Calculations on Ti3Mo2WGe2Si in Amm2 with DFT-LDA yield a ΔHf of -0.53 eV per atom.
With r²SCAN+rVV10, we obtain for SrHg2Al2 in I4/mmm a density of states within about 0.2 eV of the Fermi energy of 0.333 states/eV per atom.
Calculations on ordered Cd0.2Hg0.8Se0.4Te0.6 in R3m with DFT (PBEsol) yield a ΔHf of -0.20 eV per atom.
Calculations on In2GaAl3Sb6 in P3m1 with r2SCAN meta-GGA yield a calculated Eg of 0.29 eV.
With DFT-LDA, we obtain for α-Zn2V2O7 in C2/c (+0.75% shear strain between [010] and [100]) a calculated Eg of 2.52 eV.
Calculations on CuVO3 in Cmcm with r2SCAN meta-GGA yield a volume of 13.8 Å^3/atom.
With r2SCAN meta-GGA, we obtain for YSAt in P21/m a density ρ of 4.877 g/cm³, an avg. NN distance rNN of 2.855 Å, an a-axis length of 7.273 Å, a lattice parameter b of 4.237 Å, a c of 7.386 Å and a β angle of the conventional unit cell of 98.06 deg.
With BLYP, we obtain for cubic BaFeO3 in Pm-3m a volume of 13.0 Å^3/atom. As measured, BaFeO3 (R3m) has a volume of 13.08 Å³/atom (293 K, diffraction).